LDA+U gives Ca3MnO4 [C2/m] (+1% biaxial strain parallel to (010)) a net spin moment of 0.62 μB/atom.
RPBE predicts that Sn2GeSi [P3m1] (remark: doubtful) has a C44 of 24.91 GPa, a Poisson's ratio (Voigt–Reuss–Hill average) of 0.225, an estimated Vickers hardness (empirical correlation) of 4.726 GPa, a longitudinal acoustic velocity (polycrystalline average) of 4.331 km/s, a transverse elastic wave velocity in the polycrystal of 2.580 km/s and a ΘD (elastic) of 274.1 K.
DFT (PBE) gives YSc2InN4 [P4mm] a minimum optical phonon frequency ω_min at the Γ point (imaginary modes negative) of 104.3 1/cm.
In the lab, unstrained SiO2 (amorphous) shows an electronic permittivity of 2.25. In the lab, unstrained SiO2 (quartz, P3121) shows a refractive index of 1.553 (at 589.3 nm, 293 K). DFT (PBEsol) gives orthorhombic tridymite (silica) [C2221] (ε_[010] = +4.5%, uniaxial) a minimum optical phonon frequency ω_min at the Γ point (imaginary modes negative) of 55.83 1/cm, a relative permittivity εr (electronic contribution, averaged over directions) of 2.190 and a directionally averaged long-wavelength refractive index of 1.480.
In the lab, NiPS3 (C2/m) shows a = 5.816, b = 10.074, c = 6.621 Å (monoclinic layered, single crystal, 293 K, single-crystal XRD, on the paper's own axes). rev-vdW-DF2 gives nickel phosphorus trisulfide (NiPS3) [C2/m] a unit cell dimension a of 5.785 Å, a b lattice parameter of 10.02 Å, a lattice constant c of 6.529 Å, a ρ of 3.410 g/cm³, a mean nearest-neighbour distance of 2.124 Å and an angle β between the conventional lattice vectors a and c of 107.0 °.
rigid-ion Morse (force field) predicts that SrAl2SnO6 [P4/mmm] has a minimum optical phonon frequency ω_min at the Γ point (imaginary modes negative) of -139.6 1/cm.
DFT-LDA predicts that AlB3N4 [C2/m] has a theoretical band gap Eg of 2.61 eV.
r2SCAN meta-GGA predicts that SiC [I-4m2] (+2% biaxial strain in the (001) plane, other dimensions held) (remark: doubtful) has an energy difference ΔE with respect to the unstrained lattice of 8.779 meV atom⁻¹.
DFT (PBE) predicts that PbZnTe2 [P63mc] has a theoretical band gap Eg of 0.61 eV.
PBE0 gives ZnCr2O2Se2 [Cm] (spins ferromagnetic) a theoretical band gap Eg of 2.14 eV.
DFT (PBEsol) gives Zr3Si3N8 [R3] a conduction-band effective mass of 1.05 mₑ.
GFN1-xTB (tight binding) gives SnSi7 [Amm2] a mean atomic volume of 23.0 Å³/atom.
DFT (PBEsol) predicts that TiSn2O6 [C2] has a total (electronic + ionic) dielectric constant of 11.1.
vdW-DF-cx gives HfZrSe4 [C2/m] (shear strain of +6.75% between the [010] and [001] directions) a minimum optical phonon frequency ω_min at the Γ point (imaginary modes negative) of 50.72 1/cm.
DFT-LDA predicts that Ge9C [Cm] (+3% biaxial strain parallel to (010)) has a D(E) averaged from about 0.2 eV below to about 0.2 eV above EF of 0.077 states/eV per atom.
rVV10 gives TiS2 [P63/mmc] (-1.5% uniaxial strain along [0001], other dimensions held) a minimum optical phonon frequency ω_min at the Γ point (imaginary modes negative) of 27.29 1/cm.
DFT-LDA gives an isolated sheet of molybdenum ditelluride (MoTe2) (biaxially strained in plane by +2.4%) an energy difference ΔE with respect to the unstrained lattice of 13.42 meV atom⁻¹ and an average in-plane stress (tensile positive) of 2.524 N/m.
DFT-LDA gives HfW3Mo2N6 [C2/m] (at a pressure of 2 GPa) a D(E) averaged from about 0.4 eV below to about 0.4 eV above EF of 0.356 states/eV per atom.
Experimentally, PtBi (P63/mmc) has a volume of 22.13 Å³/atom (diffraction). DFT (PBEsol) gives NiAs-type platinum monobismuthide [P63/mmc] a mean atomic volume of 22.6 Å³/atom.
DFT (PBE) predicts that RhCo4Al7 [Pmmm] has a mean atomic volume of 14.9 Å³/atom.
SevenNet-l3i5 (machine-learned potential) gives 2H-vanadium diselenide (remark: doubtful: it includes the strain energy of another functional's geometry) a heat of formation of -0.69 eV atom⁻¹.
r2SCAN meta-GGA predicts that rhombohedral B13C2 (+0.75% biaxial strain parallel to (10-10)) has a D(E) averaged from about 0.4 eV below to about 0.4 eV above EF of 0.201 states/eV per atom, an energy difference ΔE with respect to the unstrained lattice of 1.326 meV atom⁻¹ and a ⟨σ∥⟩ (tension positive) of 4.017 GPa.
PBE+U gives EuNiGa3 [Pm-3m] a net spin moment of 0.47 μB/atom.
r2SCAN meta-GGA gives PtNiSi2 [P4mm] (+3% uniaxial strain along [100]) a lattice constant c of 4.824 Å, a ρ of 9.796 g/cm³, a mean nearest-neighbour distance of 2.345 Å, a distance from nickel to the closest atom in its first coordination shell of 2.296 Å, a distance from nickel to the furthest atom in its first coordination sphere of 2.838 Å and a mean lateral strain ε_lat of -1.186 %.